{"compound": "Zn4CoTi5", "space_group": "P4/mmm", "method": "PBEsol", "mean atomic volume [Å3/atom]": 14.4}
{"compound": "AgIn6Sb", "space_group": "P4/mmm", "method": "PBEsol", "mean atomic volume [Å3/atom]": 24.5}
{"compound": "Ru3AgNi2Pt2", "space_group": "Pmm2", "method": "PBEsol", "remark": "doubtful: it relaxed to a cell whose proportions differ from the given one's by over 8%", "mean atomic volume [Å3/atom]": 13.4}
{"compound": "ordered In1.5Al0.5O3", "space_group": "Cmc2_1", "method": "r²SCAN", "mean atomic volume [Å3/atom]": 12.0}
{"compound": "NbAgSi2", "space_group": "P4/nmm", "method": "HSE03+SOC", "mean atomic volume [Å3/atom]": 15.5}
{"compound": "In", "space_group": "Im-3m", "method": "MACE-MPA-0 (machine-learned potential)", "mean atomic volume [Å3/atom]": 27.5, "expt.": "In (I4/mmm): volume 25.49 Å³/atom (diffraction)"}
{"compound": "Ir2MgSi2", "space_group": "Pmmn", "method": "r2SCAN+rVV10+SOC", "mean atomic volume [Å3/atom]": 15.2}
{"compound": "Li5PSe", "space_group": "P4/mmm", "method": "LDA", "mean atomic volume [Å3/atom]": 14.4}
{"compound": "Sn6GePb5", "space_group": "P3m1", "method": "PBEsol", "mean atomic volume [Å3/atom]": 36.2}
{"compound": "CBr2Se4", "space_group": "Pna2_1", "system": "1.5 GPa", "method": "r2SCAN+rVV10", "mean atomic volume [Å3/atom]": 24.6, "expt.": "CBr2Se4 (Pna21) at ambient pressure: volume 26.82 Å³/atom (diffraction)"}
{"compound": "Be2Sn2P3Bi", "space_group": "C2", "method": "vdW-DF2", "mean atomic volume [Å3/atom]": 24.1}
{"compound": "AuRbS2O8", "space_group": "P-1", "method": "MACE-MPA-0 (machine-learned potential)", "mean atomic volume [Å3/atom]": 16.5, "expt.": "volume 14.54 Å³/atom (diffraction)"}
{"compound": "Rh8V", "space_group": "I4/mmm", "system": "3 GPa", "method": "GFN1-xTB (tight binding)", "mean atomic volume [Å3/atom]": 13.2}
{"compound": "Co2CaO3", "space_group": "Cmmm", "method": "r²SCAN", "mean atomic volume [Å3/atom]": 11.8}
{"compound": "Ba3NbO5", "space_group": "Immm", "method": "PBEsol", "mean atomic volume [Å3/atom]": 17.1}
{"compound": "WNb2Hf2C5", "space_group": "R-3m", "method": "PET-OMAD-S (machine-learned potential)", "mean atomic volume [Å3/atom]": 11.3}